DFT results

According to MACE-MPA-0 (machine-learned potential), TiFe2Ga (P4/mmm) has a mean atomic volume of 12.5 Å³ per atom. Experimentally, TiFe2Ga (Fm-3m) has a volume of 12.54 Å³/atom (diffraction). According to vdW-DF3-opt1, ordered TiReS3.5Te0.5 (Pm) (on the lattice of W2Re2S7Te) has a density of states within about 0.4 eV of the Fermi energy of 0.353 states/eV per atom.